With DFT-r2SCAN, we obtain for monoclinic Cu4Ge2TeSSe4 in Cm, No. 8 (2 + 2 superlattice) a median optical transition energy of 2.391 eV.

Calculations on α-Ti in P63/mmc with DFT-r2SCAN yield an atomic volume of 17.3 A^3/atom. As measured, it has a volume of 17.64 Å³/atom (diffraction).

With DFT-r2SCAN, we obtain for L11 PtAg in R-3m, No. 166 an atomic volume of 16.1 A^3/atom.

Calculations on tetragonal SrRhO in P42/mmc, No. 131 with SevenNet-l3i5 (machine-learned potential) (remark: doubtful: it relaxed to a cell whose proportions differ from the given one's by over 8%) yield a second-order elastic constant C44 of 19.85 GPa, a highest Gamma-point phonon wavenumber of the calculated cell of 705.4 cm⁻¹, an isotropic Poisson ratio (VRH) of 0.334, a v_L (polycrystal) of 4.312 km/s, a transverse sound velocity v_t of the polycrystalline aggregate of 2.153 km/s and a θ_D from the mean sound velocity of 270.9 K.

Calculations on rhombohedral GaBiAl2O6 in R3, No. 146 (1 + 1 superlattice) with RPA@r²SCAN yield a ΔH_f of -2.43 eV per atom.

With PET-OMAD-S (machine-learned potential), we obtain for monoclinic VWIr4 in P2/c, No. 13 (2 + 2 superlattice) an incompressibility of 315 GPa.

With PBEsol+SOC, we obtain for LiSmTe2 in R-3m a density of electronic states g(E) within roughly 0.4 eV on either side of the Fermi level of 1.915 states/eV per atom, a largest single-site spin moment (m_max) of 5.256 μB and a magnitude of the largest atomic orbital magnetic moment of 2.032 μB.

With sX-LDA, we obtain for trigonal vanadium(IV) selenide (VSe2) in P-3m1, No. 164 a theoretical E_gap of 0.00 eV.

Calculations on hexagonal Ti4AlGaO2 in P-6m2, No. 187 (1 + 1 superlattice) with r²SCAN+D3(BJ) yield a density of electronic states g(E) within roughly 0.4 eV on either side of the Fermi level of 0.587 states/eV per atom.

Calculations on monoclinic CaAu2Sn2 in C2/m, No. 12 with PET-MAD-S 1.6 (machine-learned potential) yield a ΔH_f of -0.48 eV per atom.

Calculations on BaAg2SbAs in I4mm (1 + 1 superlattice) with DFT-r2SCAN yield a crystallographic density D_x of 7.124 g/cm3, a mean nearest-neighbour distance of 2.926 angstrom, a unit cell dimension a of 4.700 angstrom, a cell length c of 11.60 angstrom, a Sb–neighbour distance averaged over the 5 closest atoms of 2.823 angstrom and an As–neighbour distance averaged over the 5 closest atoms of 2.760 angstrom.

Calculations on monoclinic BaAu2AlGa in P21/m, No. 11 (2 + 2 superlattice) with DFT-PBEsol (remark: doubtful) yield a n at 589 nm of 1.914.

With DFT-r2SCAN, we obtain for tetragonal CaMg2Sb2 in I4/mmm, No. 139 a ΔH_f of -0.67 eV per atom.

With OFR2, we obtain for monoclinic Y4PdAuPb2 in Pm, No. 6 (1 + 1 superlattice) (remark: doubtful: it includes the strain energy of another functional's geometry) a ΔH_f of -0.77 eV per atom.

With DFT-r2SCAN, we obtain for tetragonal barium dioxide in I4/mmm, No. 139 (remark: doubtful: two programs disagree under PBEsol) an atomic volume of 16.6 A^3/atom. When it is measured, the volume is 16.52 Å³/atom (diffraction).

Calculations on tetragonal TaNbRu2Co2Al2 in P-4m2, No. 115 (2 + 2 superlattice) with DFT-r2SCAN yield a ΔH_f of -0.57 eV per atom.